Formula & Space group & System & Theory & Result & experiment \\
\hline
(201)-oriented ordered In$_{0.8}$Ga$_{0.2}$N surface & P2$_1$, no. 4 & - & r²SCAN+rVV10 & ionization potential 5.35 eV & - \\
eta-aluminium fluoride & - & - & DD-r²SCANH & excess of the least direct gap over the band gap by DD-r2SCANH 0.43 eV & - \\
Cs6MgTl6Sn6 & R-3 & (02-21) surface & DFT (r2SCAN) & surface energy 0.20 J/m² & - \\
β-NaFeO2-type cadmium germanium nitride & - & - & DD-RSH-CAM with spin-orbit coupling & calculated band gap 2.49 eV & - \\
Na$_2$PdH$_6$ & Fm$\bar{3}$m, no. 225 & - & r²SCAN+rVV10 & net magnetic moment 0.00 μB per atom & - \\
ordered Zr$_{0.5}$Ti$_{0.5}$O$_2$ & P2/c, no. 13 & - & Meep, on r²SCAN with the gap of HSE06 & efficiency of a flat lens's zone at 365 nm 82 % & - \\
graftonite Fe3(PO4)2 & P21/c & - & r²SCAN+U & volume 11.7 Å³ per atom & volume 11.57 Å³/atom (diffraction) \\
PtAu$_4$ & R$\bar{3}$m, no. 166 & - & DFT (r2SCAN) & formation energy 0.01 eV per atom & - \\
rock salt barium monoxide & - & - & hybrid DFT (HSE06) & calculated least direct gap 3.32 eV; calculated band gap with spin-orbit coupling 3.28 eV & smallest direct gap 3.98 eV (NaCl type, single crystal, 2 K, direct gap at X point), band gap 3.95 eV \\
In$_2$N & P$\bar{3}$m1, no. 164 & - & DFT (r2SCAN) & formation energy 0.12 eV per atom & - \\
Nb9Ge2Sb & P-3c1 & - & DFT (r2SCAN) & formation energy -0.34 eV per atom & - \\
CuAuAl$_2$O$_4$ & P$\bar{6}$m2, no. 187 & temperature: 300 & Boltzmann equation in PET-MAD, on a structure that the potential relaxed and DFT didn't & mean lattice thermal conductivity at 300 K by the Boltzmann equation in a learned potential 35.27 W/(m K); lattice thermal conductivity in its best direction at 300 K by the Boltzmann equation in a learned potential 41.07 W/(m K); lattice thermal conductivity in its worst direction at 300 K by the Boltzmann equation in a learned potential 23.68 W/(m K); ratio of the best direction's lattice thermal conductivity to the worst's at 300 K by the Boltzmann equation in a learned potential 1.73; mean lattice thermal conductivity with one isotope of each element at 300 K by the Boltzmann equation in a learned potential 35.76 W/(m K); mean width of the phonons, as a share of their frequency, at 300 K by the Boltzmann equation in a learned potential 1.08 % & - \\